Calculated properties

[DFT-r2SCAN] zircon-type CaCrO4: quadrupole coupling size (Cr) = 5.33 MHz, highest NQR line (Cr) = 2.66 MHz, field gradient Vzz (O) = 3.57 ×10²¹ V/m², field gradient's asymmetry (O) = 0.15, quadrupole coupling size (O) = 2.21 MHz, highest NQR line (O) = 0.660 MHz; vs expt.: quadrupole coupling = 4.55 MHz (for Cr, for ⁵³Cr, at 295 K, by nuclear magnetic resonance)
[r2SCAN+rVV10] K2 Li2 Te4 U1 (No. 12): mean Bader charge (K) = 0.81 e, mean Bader charge (Li) = 0.87 e, mean Bader charge (U) = 1.80 e, mean Bader charge (Te) = -1.29 e
[r2SCAN+rVV10] Ac3 Se2 Si1 (No. 71): interband ε2 (0.5 eV) = 4.3, interband ε2 (0.75 eV) = 1.3, interband ε2 (1 eV) = 2.5, interband ε2 (1.25 eV) = 5.0, interband ε2 (1.5 eV) = 5.8, interband ε2 (2 eV) = 4.8
[r2SCAN+U] Mg3ZnV8O16 (C2): hole mass (at 22° from [101]) = 4.1 m_e, hole mass (at 22° from [10−1]) = 4.2 m_e, hole mass (along b) = 15 m_e